Calculated properties

1. ordered Sn$_{0.5}$Ge$_{0.5}$BiSbSe$_{4}$ [P2, no. 3]: MACE-MPA-0 (machine-learned potential) V/N 29.4 A^3/atom
2. tantalum pentoxide [Pmmn, no. 59]: BLYP formation energy from the elements -3.08 eV/atom; vs experiment: Ta2O5 (phase not stated): formation enthalpy = -489 kcal/mol (298 K)
3. ZrSi$_{2}$O$_{6}$ [C222, no. 21], ε$_{biax}$ = +2.4% in the (001) plane, all other strains zero: rigid-ion Morse (force field) strain energy 13.86 meV per atom, avg. in-plane stress (+ = tension) 5.055 GPa
4. L10 iron palladium: PBE wavenumber of the lowest-lying optical phonon at the Brillouin zone centre (negative if imaginary) 166.2 cm-1
5. ordered Sn$_{0.0625}$Ge$_{0.9375}$ [P3m1, no. 156]: PET-OMat-S (machine-learned potential) V/N 24.7 A^3/atom
6. FeCoW2O8 [P2], +2% biaxial strain in the (001) plane: MACE-MPA-0 (machine-learned potential) V/N 12.1 A^3/atom
7. LiNiO2 [P4/mmm], on the lattice of LiTiO2: LDA+U density of states within about 0.2 eV of the Fermi energy 0.443 states/eV per atom, mean Fermi velocity ⟨v$_{F}$⟩ 2.965 10⁵ m/s, spin polarization near the Fermi level 86.44 %
8. Ag$_{9}$InSnBi [Amm2, no. 38], +0.75% uniaxial deformation along [100]: PBEsol longest Ag–X distance (X = first-shell neighbor) 3.102 Å, strain averaged over the two transverse directions -0.299 %
9. ordered SrZr$_{0.5}$Ti$_{0.5}$O$_{3}$ [I4/m, no. 87]: PBE+U (remark: doubtful: it includes the strain energy of another functional's geometry) E − E(Pmm2) -31.37 meV per atom
10. SrPbZrTiO$_{6}$ [P4mm, no. 99]: MACE-MPA-0 (machine-learned potential) formation energy from the elements -2.93 eV/atom
11. Hg2O [Pn-3m]: r2SCAN crystal density 9.871 g/cm3, mean nearest-neighbour distance 2.250 Å, unit-cell edge length a 5.197 Å, mean distance between the mercury site and the 2 closest atoms 2.250 Å
12. α-quartz SiO2 [P3221], -2% biaxial strain in the (0001) plane: revPBE (remark: without LO-TO splitting) highest phonon wavenumber at q = 0 (without LO–TO splitting) 1098 cm-1; vs experiment: unstrained SiO2 (P3221): highest zone-centre phonon = 1157 cm⁻¹ (1.5 K, infrared reflectivity fit)
13. KLaTi2O6 [P4/mmm], +1.2% biaxial strain in the (001) plane: PBEsol theoretical band gap 1.75 eV
14. kesterite-type CZTSe, under uniaxial strain of -4.5% in the [001] direction, other dimensions fixed: PET-OMAD-S (machine-learned potential) strain energy 12.10 meV per atom, uniaxial stress (tension positive) -3.882 GPa
15. ZrReSi [P$\bar{6}$2m, no. 189], at 3 GPa: PBEsol unit-cell edge length a 6.916 Å, lattice parameter c 3.382 Å, crystal density 10.86 g/cm3, mean nearest-neighbour distance 2.568 Å, mean distance between the rhenium site and the 12 closest atoms 2.828 Å; vs experiment: ZrReSi (P-62m) at ambient pressure: c = 3.457 Å
16. LiInHf$_{2}$O$_{6}$ [R3, no. 146], +1% uniaxial deformation along [0001]: WC V/N 12.2 A^3/atom
17. B27 titanium monosilicide, (001) plane strained biaxially by +1.2%: PBEsol strain energy 3.972 meV per atom, avg. in-plane stress (+ = tension) 3.833 GPa
18. PdIrCo$_{4}$Pt$_{2}$ [P2/m, no. 10]: PBEsol net spin moment 1.06 Bohr magnetons per atom
19. ordered GeS$_{0.4}$Se$_{0.4}$Te$_{0.2}$ [R$\bar{3}$m, no. 166]: PET-OMat-S (machine-learned potential) Voigt–Reuss–Hill shear modulus 27.25 GPa, Hill-averaged Young's modulus 70.17 GPa, elastic stiffness constant C$_{11}$ 85.20 GPa, elastic stiffness constant C$_{12}$ 39.52 GPa, elastic stiffness constant C$_{13}$ 40.95 GPa, elastic stiffness constant C$_{33}$ 82.02 GPa
20. CGeSi$_{14}$ [P$\bar{4}$2m, no. 111]: PBE Voigt–Reuss–Hill shear modulus 66.26 GPa, Hill-averaged Young's modulus 161.2 GPa, elastic stiffness constant C$_{11}$ 163.4 GPa, elastic stiffness constant C$_{12}$ 60.11 GPa, elastic stiffness constant C$_{13}$ 61.35 GPa, elastic stiffness constant C$_{33}$ 161.2 GPa
21. Rb$_{5}$PF$_{2}$ [P4/mmm, no. 123]: PBEsol unit-cell edge length a 5.446 Å, lattice parameter c 10.14 Å, crystal density 2.740 g/cm3, mean nearest-neighbour distance 2.827 Å
22. Li$_{2}$AgBr$_{3}$ [C2/m, no. 12]: PBE average distance from the Br site to the atoms in its nearest-neighbour shell 2.766 Å
23. MnVAsBi [P3m1]: WC net spin moment 0.94 Bohr magnetons per atom
24. tin dioxide [Fd$\bar{3}$m, no. 227]: PBEsol+D3(BJ) V/N 28.5 A^3/atom; vs experiment: SnO2 (P42/mnm): volume = 11.91 Å³/atom (diffraction)